## CrBrI2 [Amm2]
PBEsol+SOC results
remark: not the ground state
maximum spin magnetic moment on a single atom: 2.987 Bohr magnetons
highest atom-resolved orbital moment mL in absolute value: 0.060 Bohr magnetons

## MnAl12 [Im-3], -1.5% biaxial strain in the (001) plane
r²SCAN results
DOS near EF (about ±0.4 eV): 0.263 states/eV per atom
strain energy: 5.161 meV per atom
average in-plane stress (tensile positive): -3.646 GPa

## Co2NiCu2 [C2/m], +1% uniaxial strain parallel to [010]
GGA-PBEsol results
cell volume per atom: 10.8 Å^3/atom

## chalcopyrite CuAlS2, under biaxial strain of -2% in the (110) plane
r²SCAN results
cell volume per atom: 17.9 Å^3/atom
lab value: unstrained CuAlS2 (I-42d): volume = 18.57 Å³/atom (diffraction)

## InGa4AlAs6 [Pmm2]
GGA-PBEsol results
formation enthalpy: -0.30 eV/atom

## Ga5H9 [I4mm], at 2 GPa
TASK results
strong-absorption edge at α = 10 × 10⁴ cm⁻¹: 3.397 eV
optical reflectance for 589 nm light: 13.97 %
index of refraction at 589 nm: 2.194
absorption index k at 589 nm: 0.000
index of refraction at 193 nm: 1.954
absorption index k at 193 nm: 1.091

## Ce2CuAgO2S2 [P21/m]
optPBE-vdW results
maximum spin magnetic moment on a single atom: 0.762 Bohr magnetons

## AgPAsN [P1]
r²SCAN results
calculated density: 5.400 g/cm³
mean distance to the closest neighbouring atom: 2.003 Å
a: 6.565 Å
b: 6.593 Å
unit-cell edge length c: 7.168 Å

## Ca3Sc3Sn2TaO14 [P321]
MACE-MPA-0 (machine-learned potential) results
remark: without LO-TO splitting
maximum zone-center phonon frequency (no LO-TO splitting): 704 cm⁻¹

## Ag3InAl2Se6 [I-4]
HSE results
formation enthalpy: -0.70 eV/atom

## Nb16AgAu [C2/m]
PET-MAD-S 1.6 (machine-learned potential) results
modulus of rigidity (Hill average): 35.93 GPa
VRH-averaged elastic modulus E: 99.29 GPa
VRH Poisson's ratio: 0.382
longitudinal wave velocity of the polycrystalline aggregate: 4.532 km/s
shear sound speed (polycrystalline): 1.984 km/s
θD^el: 254.0 K

## SiCl3 [R-3]
PET-OMat-S+D3(BJ) (machine-learned potential) results
cell volume per atom: 29.4 Å^3/atom

## LaAlF6 [Fm-3m]
r²SCAN results
computed minimum direct band gap: 7.242 eV

## y-Y2Si2O7, (001) in-plane biaxial strain of +2%, no out-of-plane cell relaxation
r²SCAN results
mean distance to the closest neighbouring atom: 1.733 Å
shortest O–X distance (X in the first shell): 1.616 Å
distance from oxygen to the furthest atom in its first coordination sphere: 1.682 Å

## MoAlF6 [Fm-3m]
Hartree-Fock results
maximum spin magnetic moment on a single atom: 2.733 Bohr magnetons

## MnFe3Co2Pd2 [Amm2], at 15 GPa
GGA-PBEsol results
remark: doubtful
DOS near EF (about ±0.2 eV): 0.990 states/eV per atom
spin polarization ratio near the Fermi energy: -15.44 %
maximum spin magnetic moment on a single atom: 2.424 Bohr magnetons